Computed values

GFN1-xTB (tight binding) gives CSi4 (C2/m) a mean density of states in a window of roughly ±0.4 eV centred on EF of 0.091 states/eV per atom.
r2SCAN predicts that the (10-10) face of ZnHgS2 (P63mc) (6.8 Å thick layer) has a computed lowest direct band-gap energy E_dir of 1.292 eV.
AM05 predicts that neutral Zn on the Cu site (Zn_{Cu}) (site 3 of 3) in ZnCuO2 (P3m1) (pure-element reservoirs, 48-atom supercell) (remark: doubtful: it includes the strain energy of another functional's geometry) has an E_form of -1.83 eV.
PBE+D3(BJ) predicts that Sn2ZrS4Se2 (Cm) has a volume of 23.2 Å³/atom.
PBE predicts that Al5Cu2Rh5Ti2 (P4mm) (remark: doubtful: it includes the strain energy of another functional's geometry) has a ΔHf of -0.75 eV/atom.
RPBE gives MgCdZn2Ge2O8 (Imm2) (remark: doubtful) a direction-averaged hole mass mh (harmonic mean) of 2.829 m_0.
PBE+D3(BJ) gives the (11-20) face of ZnCdO2 (P3m1) (3.4 Å thick layer) an ionisation energy of 5.87 eV.
EAM (force field) gives NiCo2Fe2 (Imm2) a volume of 11.3 Å³/atom.
PBEsol predicts that the (001) surface of orthorhombic PtSi (Pnma) (9.0 Å film) has a mean density of states in a window of roughly ±0.2 eV centred on EF of 0.405 states/eV per atom.
r2SCAN predicts that the (100) face of WTiO5 (Pmn21) (3.8 Å thick layer) has an electron affinity (EA) of 4.23 eV.
PBEsol predicts that the (001) face of TiO2-II (12.2 Å thick layer) has a computed Eg of 2.43 eV. In experiments on TiO2 (Pbcn), the band gap is 3.18 eV (powder, nanostructure, valence-loss EELS and UV-VIS diffuse reflectance).
MEAM (force field) predicts that the (11-20) surface of PtCu2 (P-3m1) (6.7 Å film) has a surface formation energy of 1.73 J/m2.
PBE gives ZnCd2SSe2 (Cm) a lattice constant a of 13.91 Å, a lattice constant b of 4.197 Å, a unit cell dimension c of 5.973 Å, a mass per unit volume of 5.053 g/cm^3, an average nearest-neighbor distance ⟨dNN⟩ of 2.475 Å and an angle β between the conventional lattice vectors a and c of 115.2 °.
rigid-ion Morse (force field) gives the (110) face of anatase-type SnO2 (5.7 Å thick layer) a surface formation energy of 2.30 J/m2.
PBEsol predicts that the (110) surface of chalcopyrite CdGeAs2 (I-42d) (4.2 Å film) has an average nearest-neighbor distance ⟨dNN⟩ of 2.416 Å, a separation of the film's two opposite outermost atomic planes of 3.226 Å and a minimum interatomic distance of 2.352 Å.
PBEsol gives the (001) face of VTi2C3 (Immm) (9.0 Å thick layer) an average nearest-neighbor distance ⟨dNN⟩ of 2.046 Å, a separation of the film's two opposite outermost atomic planes of 7.345 Å and a minimum interatomic distance of 2.002 Å.
PBE predicts that the (100) surface of CdZn4S5 (I-4m2) (3.9 Å film) has an average nearest-neighbor distance ⟨dNN⟩ of 2.289 Å, a separation of the film's two opposite outermost atomic planes of 2.488 Å and a minimum interatomic distance of 2.264 Å.
PBEsol predicts that a 2D sheet of NiZnTa4Se10 has a mean density of states in a window of roughly ±0.4 eV centred on EF of 0.423 states/eV per atom.
LDA predicts that an As atom occupying a Se lattice site (As_{Se}) (site 1 of 2) in Ga3InTe2Se2 (P3m1) (As doping level: 25%) has a computed HOMO-LUMO gap of 0.000 eV.
LDA predicts that the (11-20) face of Ag2F (P-3m1) (7.2 Å thick layer) has a mean density of states in a window of roughly ±0.2 eV centred on EF of 0.139 states/eV per atom.
r2SCAN+rVV10 predicts that the (0001) face of corundum-type In2O3 (R-3c) (9.8 Å thick layer) has an ionisation energy of 6.69 eV. When In2O3 (Ia-3) is measured, the ionisation energy is 8.15 eV.
PBE+D3(BJ) gives VZrSe2Te2 (Pm) a net magnetization of 0.21 μB/atom.
PBEsol gives the (010) face of Bi4S3Te3 (Cm) (8.4 Å thick layer) a computed Eg of 0.89 eV. Experimentally, bulk Bi2Te1.5S1.5 (alloy, R-3m) has a band gap of 0.2 eV (ARPES at 10-80 K).
PBE gives InBP2 (R3m) a volume of 18.6 Å³/atom.